We ran optB86b-vdW on anhydrous lithium hydroxide (space group P4122, tetragonal) and found that its formation energy is -1.6 eV/atom. Measurements on LiOH (P4/nmm) find a formation enthalpy of -484.93 kJ/mol (298.15 K). We ran r2SCAN on OsFe3Sc2 (space group P63/mmc, hexagonal) and found that its volume is 15 Å³/atom. When Hf11Ge5O32 (space group P2, monoclinic) is calculated with HSE06, the magnetic moment is 0.0 μB/atom. When Cr7Li17O24 (space group C2, monoclinic) is calculated with r2SCAN (remark: the magnetic order is undecided), the largest atomic moment is 1.64 μB and the magnetisation is 0.32 T. We ran r2SCAN on gallium monosulfide (space group Pnnm, orthorhombic) and found that its formation energy is -0.7 eV/atom. As measured, GaS (P63/mmc) has a formation enthalpy of -210 kJ/mol (298 K, thermochemical tables). When manganese(III) oxide hydroxide (space group Cm, monoclinic) is calculated with PBEsol, the largest atomic moment is 3.02 μB, the magnetisation is 0.00 T and the lead of parallel spins over the best other order is -119 meV per magnetic atom. When Li8Sb2O7 (space group Cm, monoclinic) is calculated with r2SCAN, the calculated least direct gap is 3.38 eV. When U3BN3 (space group P2/m, monoclinic) is calculated with r2SCAN, the density is 13.55 g/cm³, the energy above competing phases is 242 meV/atom, the cohesive energy is 6.43 eV/atom and the states at Fermi level is 0.56 per eV per atom. When Tl2TeI6 (space group P21/c) is calculated with r²SCAN+rVV10, the volume is 40 Å³/atom. As measured, it has a volume of 40.12 Å³/atom (diffraction). We ran HSE06 on ScRbCl2F2 (space group P4/mmm, tetragonal) and found that its calculated least direct gap is 6.17 eV. We ran r²SCANh on W2LuRbO8 (space group P-3m1, trigonal) and found that its calculated least direct gap is 6.14 eV, its calculated band gap with spin-orbit coupling is 5.96 eV, its density is 5.39 g/cm³ and its energy above competing phases is 37 meV/atom. When Hg2K (space group P6/mmm, hexagonal) is calculated with r2SCAN, the formation energy is -0.3 eV/atom. Experimentally, Hg2K (orthorhombic, Imma) has a formation enthalpy of -18.5 kcal/mol (298 K). When GdNiZnGa3 (space group Cmcm) is calculated with PBEsol, harmonic, the lowest optical phonon at Γ (negative if imaginary) by PBEsol is 81 cm⁻¹, the highest phonon at Γ without the LO shift by PBEsol is 283 cm⁻¹, the lowest phonon among the waves that double the cell (negative if imaginary) by PBEsol is 44 cm⁻¹, the most imaginary phonon (negative, or 0 if there is none) by PBEsol is 0 cm⁻¹, the top of the phonon spectrum by PBEsol is 284 cm⁻¹ and the mean phonon frequency by PBEsol is 147 cm⁻¹. When Ba2SrV2O8 (space group R-3m) (compare: mixture) is calculated with PBE against the same mixture, the energy in PBE above the mixture of its competing phases is 13 meV per atom. When Sr2NiSbO6 (space group I4/m) is calculated with r²SCAN+U, the density is 6.17 g/cm³ and the energy above competing phases is 30 meV/atom. We ran rev-vdW-DF2 on Pd2I3Cl (space group Pc, monoclinic) and found that its formation energy is -0.3 eV/atom. When Sn2Ni3Sc2 (space group P-4m2, tetragonal) is calculated with PBE, the density is 6.96 g/cm³, the energy above competing phases is 1 meV/atom, the cohesive energy is 4.71 eV/atom and the states at Fermi level is 0.61 per eV per atom. When CdNaAs (space group Pnma, orthorhombic) is calculated with r2SCAN, the calculated band gap is 0.1 eV. When GdScTa2B6 (space group Pm) is calculated with r2SCAN, the largest atomic moment is 7.05 μB, the magnetisation is 0.00 T, the size of the spin polarisation at Fermi level is 0.0 % and the lead of parallel spins over the best other order is -6 meV per magnetic atom. When Fe2Li3O6 (space group Fdd2, orthorhombic) is calculated with r²SCAN+U, the largest atomic moment is 3.26 μB, the magnetisation is 0.00 T and the lead of parallel spins over the best other order is -25 meV per magnetic atom. We ran r²SCAN+rVV10 on ZrTe (space group P-6m2) and found that its magnetic moment is 0.0 μB/atom. We ran DD-r²SCANH with spin-orbit coupling on AlRb2S2I (space group Ama2, orthorhombic) and found that its calculated band gap is 5.9 eV. When Mn4SiO7TeBr2 (space group P21/m, monoclinic) is calculated with r²SCAN+U+rVV10, the volume is 15 Å³/atom. As measured, it has a volume of 15.41 Å³/atom (293 K, diffraction). When WYO4Cl (space group C2/m, monoclinic) is calculated with r2SCAN, the formation energy is -2.8 eV/atom. We ran r2SCAN on Be2NaKF6 (space group P21, monoclinic) and found that its formation energy is -3.3 eV/atom. When KOH·4H2O (space group Amm2, orthorhombic) (NSP calculation) is calculated with r²SCAN+rVV10, the volume is 8 Å³/atom. When KH9O5 (P21/c) is measured, the volume is 9.34 Å³/atom (diffraction). We ran PBE on NaB2F7 (space group Cc, monoclinic) and found that its volume is 15 Å³/atom. When alpha-NaFeO2-type BiKSe2 is calculated with r2SCAN, the magnetic moment is 0.0 μB/atom. We ran PBE with spin-orbit coupling, by independent particles and with the shift to HSE06's gap, where absorption reaches 1 per μm on Bi2Ag3Cs3 (space group R-3m, rhombohedral) (gap: HSE06, wavelength: 589, thickness: 500) (remark: by direct transitions alone, 0.36 eV above the indirect gap) and found that its photon energy at which absorption reaches 1 per μm with spin-orbit coupling is 1.75 eV. We ran PBE on Ga3Rh3NiMn (space group R-3m, rhombohedral) and found that its density is 9.62 g/cm³, its cohesive energy is 4.72 eV/atom and its states at Fermi level is 0.44 per eV per atom. We ran G0W0 with the Wannier-Mott model (from r²SCAN) on Al3AsP2 (space group Cmc21, orthorhombic) (remark: with the Wannier-Mott model standing in for that equation, estimated for the indirect exciton, with the direct one at 3.18 eV) and found that its calculated optical gap by G0W0 and the Bethe-Salpeter equation is 2.89 eV. We ran r²SCAN+U on MnSrSi2O6 (space group Imm2, orthorhombic) and found that its largest atomic moment is 4.32 μB, its magnetisation is 0.00 T and its lead of parallel spins over the best other order is -17 meV per magnetic atom.